First-principles data

Compound; Symmetry; System; Method; Remark; Cell volume per atom [Å³ per atom]; expt.
Fr2AsOCl4F; I4mm; -2.4% strain applied along the [001] axis; DFT-r2SCAN; -; 29.5; -
Ti2NbN3; I4/mmm; -; DFT (LDA); -; 9.5; -
β-diniobium nitride; -; -; TM; -; 13.4; -
YAgSe2; P2/m; -; DFT-PBEsol; -; 25.1; -
In2AlGaSe4; Cm; -; PET-MAD-S 1.6 (machine-learned potential); -; 27.5; -
Ta2AlC MAX phase; P63/mmc; -; DFT-PBEsol; -; 14.1; -
Sn3Ge5; P-4m2; -0.75% (110) biaxial strain; DFT-r2SCAN; -; 27.0; -
Sc2YN3; Pmmn; -; PET-OMAD-S (machine-learned potential); -; 12.2; -
Rb2NaInF6; I4/m; -; DFT-r2SCAN; doubtful; 16.2; -
Pb3ZnSnTe5; R3m; -; PET-OMAD-S (machine-learned potential); -; 30.6; -
Na5CuO4; C2/m; -; r2SCAN-L; -; 13.8; -
Cs4AuLiAs2; C2/m; -; PBEsol+D3(BJ); -; 31.8; -
Ga4AlN4P; R3m; -; DFT-HSE06; -; 12.8; -
Ba3SrZn2As2Sb2; Pm; -; DFT-PBEsol; -; 32.7; -
Ga2S2Te; I41md; -; DFT (LDA); -; 24.3; -
B20 MnSi; P213; +0.75% biaxial strain in the (001) plane; PET-OMat-S (machine-learned potential); -; 11.7; unstrained MnSi (P213): volume 11.82 Å³/atom (diffraction)
WTiSiGe3; C2; -; PET-OMAD-S (machine-learned potential); -; 14.7; -
lead hafnate; R3m; -; LAK; -; 14.5; PbHfO3 (Pbam): volume 14.12 Å³/atom (diffraction)
TaWB; Cmcm; -; PET-MAD-S 1.6 (machine-learned potential); -; 12.9; -
ZnCu2SiS4; Pmn21; -; DFT-r2SCAN; -; 17.9; volume 18.26 Å³/atom (296 K, diffraction)
SrCaF4; I41/amd; -; vdW-DF2; -; 15.7; -
Ge2Se; P21/m; -; DFT (LDA); -; 23.6; -
Pb4SnTe5; C2/m; -; GFN1-xTB (tight binding); -; 29.0; -
dizirconium carbide; R-3m; -; DFT-PBEsol; -; 16.8; -